Calculations on CaMgBe2H8 (space group P-3) with r2SCAN meta-GGA yield a mean atomic volume of 9 Å^3/atom.
Calculations on Li3Fe2(PO4)3 (space group R-3, No. 148) with r²SCAN+U yield a mean atomic volume of 11 Å^3/atom. As measured, Li3Fe2(PO4)3 (R-3) has a volume of 11.19 Å³/atom (diffraction).
Calculations on Ba2Ir4Sn5 (space group Cmcm, No. 63) with r2SCAN meta-GGA yield a mean atomic volume of 24 Å^3/atom.
With r2SCAN meta-GGA, we obtain for La3Fe2 (space group C2/m, No. 12) a mean atomic volume of 28 Å^3/atom.
Calculations on Ti5MoBi2 (space group I4/mmm, No. 139) with r2SCAN meta-GGA yield a mean atomic volume of 18 Å^3/atom.
With r2SCAN meta-GGA, we obtain for Na3Ca2TaO6 (space group C2/m, No. 12) a mean atomic volume of 13 Å^3/atom. In the lab, Na3Ca2TaO6 (Fddd) shows a volume of 12.81 Å³/atom (298 K, diffraction).
Calculations on Fe3Pd8 (space group C2/m, No. 12) with r2SCAN meta-GGA yield a mean atomic volume of 14 Å^3/atom.
Calculations on Sc4MgIn5 (space group P4/mmm, No. 123) with r2SCAN meta-GGA yield a mean atomic volume of 22 Å^3/atom.
Calculations on Sr2Pd3Ge2 (space group C2/m) with r2SCAN meta-GGA yield a mean atomic volume of 22 Å^3/atom.
With r²SCAN+rVV10, we obtain for Y4GaTe3 (space group Cmmm, No. 65) a mean atomic volume of 28 Å^3/atom.
Calculations on MgAgZn2 (space group P4mm, No. 99) with r2SCAN meta-GGA yield a mean atomic volume of 16 Å^3/atom.
Calculations on Pu2O2Cl (space group P-3m1) with r2SCAN meta-GGA yield a mean atomic volume of 19 Å^3/atom.
Calculations on C11H8HgI3N3O (space group C2/m) with r²SCAN+rVV10 yield a mean atomic volume of 14 Å^3/atom.
Calculations on Ba5PdAg (space group P2_1/m, No. 11) with r2SCAN meta-GGA yield a mean atomic volume of 48 Å^3/atom.
Calculations on La2Cu3Ga5 (space group P-4m2) with r2SCAN meta-GGA yield a mean atomic volume of 19 Å^3/atom.
Calculations on K4LiPa3Te8 (space group R-3m, No. 166) with r²SCAN+rVV10 yield a mean atomic volume of 35 Å^3/atom.